Calculated properties

Ca2FeGaO6 in P21/c by DFT-PBE => volume 10.8 Å³/atom
CoCrO4 in I41md by DFT-r2SCAN => volume 8.9 Å³/atom; vs measured: CoCrO4 (Cmcm): volume = 11.92 Å³/atom (diffraction)
Mg2AgTl in Cmcm by DFT-r2SCAN => volume 21.6 Å³/atom
BaS·8H2O in Amm2 by DFT-r2SCAN => volume 8.3 Å³/atom
double perovskite Pb2NiOsO6 by DFT-r2SCAN => volume 12.3 Å³/atom
BaZnBiSb in Cmcm, no spin by DFT-r2SCAN => volume 31.6 Å³/atom
Co2Ir3Pd3 in P-3m1 by DFT-r2SCAN => volume 13.8 Å³/atom
Sr2HfTiO6 in P4cc by DFT-r2SCAN => volume 12.9 Å³/atom
Nb2O2F3 in C2/c by DFT-r2SCAN => volume 12.9 Å³/atom; vs measured: volume = 12.79 Å³/atom (296 K, diffraction)
La2LuAlO6 in R-3 by DFT-HSE06 => volume 12.7 Å³/atom
cubic perovskite CsHgF3 in Pm-3m by r²SCAN+rVV10 => volume 18.9 Å³/atom; vs measured: volume = 19.09 Å³/atom (diffraction)
Rb2ThSi3O9 in P63/m by DFT-r2SCAN => volume 16.4 Å³/atom; vs measured: volume = 16.34 Å³/atom (293 K, diffraction)
LiGaS2 in P212121 by DFT-r2SCAN => volume 20.8 Å³/atom; vs measured: LiGaS2 (Pna21): volume = 19.90 Å³/atom (diffraction)
CaRuGe in P4/nmm by DFT-r2SCAN => volume 20.6 Å³/atom
BiMgO2Br in P21/m by vdW-DF3-opt2 => volume 19.5 Å³/atom
KCu4Se4 in Cmmm by r²SCAN+rVV10 => volume 22.7 Å³/atom